Calculated properties

PdAu (I4_1/amd) by r²SCAN => shear modulus 47 GPa, Young's modulus 129 GPa
CsPO3 (P-42_1c) by r2SCAN0 => formation energy -2.48 eV/atom; vs experiment: CsPO3 (P21/c): formation enthalpy -1241 kJ/mol, or -2.573 eV/atom (298.15 K, National Bureau of Standards evaluation)
Cs3Au3Bi2 (R-3m), (0001) surface by r²SCAN => ionization energy 2.54 eV
KBaFe3O6 (P2_1) by r2SCAN+U => shear modulus 28 GPa, Young's modulus 74 GPa
TeO2F2 (P2_1/c) by r2SCAN+rVV10 => calculated band gap 2.94 eV
W3Se6S4 (C2) by r2SCAN+rVV10 => formation energy -0.54 eV/atom
Ta6Ni7Sn7 (R3), (10-10) surface, no spin by r²SCAN => surface energy 1.90 J/m2
YSi2N3 (P4bm) by the learned potential PET-MAD, at its own relaxed structure and not DFT's => volume in a learned potential, at its own relaxed structure 12.76 Å³ per atom, formation energy in a learned potential, at its own relaxed structures -1.265 eV per atom, energy above rivals in a learned potential, at its own relaxed structures 185 meV per atom
CdPd3Te4 (C2/m) by r2SCAN+rVV10 => volume 22.9 Å³/atom
LiBeTiF7 (P2_13) by r2SCAN+U => net magnetic moment 0.00 μB/atom
MgNiTi4N6 (P2_1/m) by r²SCAN => density 4.87 g/cm³, energy above competing phases 58 meV/atom, cohesive energy 5.94 eV/atom, states at Fermi level 0.24 per eV per atom
(131)-oriented PrNiGe3 surface (Cmmm), NSP calculation by r²SCAN => surface energy 1.05 J/m2
CaRu2O5 (Pnma), NSP calculation by r²SCAN => density 6.25 g/cm³, cohesive energy 5.28 eV/atom, states at Fermi level 0.795 per eV per atom
Nd2PdPb (P2_1/m) by r²SCAN => volume 28.3 Å³/atom
Fe2O3 (Ia-3) by r2SCAN+U => gain of a non-collinear order over the lowest collinear one 0.0 meV per magnetic atom, gain of a non-collinear order with the crystal held 4.2 meV per magnetic atom, gain of a non-coplanar order over the lowest flat or collinear one 0.0 meV per magnetic atom, gain of the lowest order found, collinear or not, over the try's own 0.0 meV per magnetic atom, net moment per magnetic atom with spins free to turn 0.00 μB, magnetisation with spins free to turn 0.00 T
Zr2Nb6Fe11 (P-6m2), (11-20) surface by r²SCAN => surface energy 2.57 J/m2